{"compound": "BeHgSe2", "space_group": "No. 122", "method": "DD-r2SCANH with spin-orbit coupling", "computed E_gap [eV]": 1.9}
{"compound": "arsenopyrite (FeAsS)", "method": "r²SCAN", "volume per atom [Å³ per atom]": 14, "experiment": "volume = 14.62 Å³/atom (diffraction)"}
{"compound": "chalcopyrite MgGeP2", "method": "r2SCAN, quasi-harmonic to first order", "αV/3 at 300 K (r2SCAN) [ppm/°C]": 4.7, "mean αL (r²SCAN, 300–1000 K) [ppm/°C]": 5.6, "Grüneisen γ (300 K, r²SCAN)": 0.60, "constant-volume thermal pressure coefficient at 300 K from the r2SCAN functional [MPa/K]": 0.98, "coefficient of thermal expansion αa in the a direction at 300 K calculated with r2SCAN [ppm/°C]": 6.9, "coefficient of thermal expansion αb in the b direction at 300 K calculated with r2SCAN [ppm/°C]": 6.9}
{"compound": "Tb2NCl2", "space_group": "No. 164", "method": "Boltzmann equation in r2SCAN+D4", "remark": "without scattering by electrons; metallic, and in good metals electrons carry most of the heat; the lattice part leaves out scattering by electrons, so may be too high", "lattice thermal conductivity (κxx + κyy + κzz)/3 at 300 K (r2SCAN, BTE) [W/m·K]": 12.18}
{"compound": "Co2MnAl", "space_group": "Fm-3m", "method": "r²SCAN", "largest local moment [Bohr magnetons]": 2.85, "magnetic polarization J [T]": 1.06, "magnitude of the spin polarization at the Fermi level [%]": 39, "energy of the lowest non-ferromagnetic order relative to the ferromagnetic state [meV per magnetic atom]": 40, "experiment": "saturation magnetisation = 0.988 T (bulk)"}
{"compound": "NbTi2O", "space_group": "No. 65", "method": "r²SCAN", "magnetic moment [μB/atom]": 0.0}
{"compound": "Ti2V4O9", "space_group": "P-3c1", "method": "Meep, on r2SCAN+U with the gap of HSE06", "WGP extinction ratio at λ = 365 nm [dB]": 2.1, "wire grid polariser transmission at 365 nm [%]": 81}
{"compound": "MnMgP2O7", "space_group": "No. 5", "system": "(20-1) surface plane", "method": "r2SCAN+U", "surface energy γ [J/m2]": 0.9}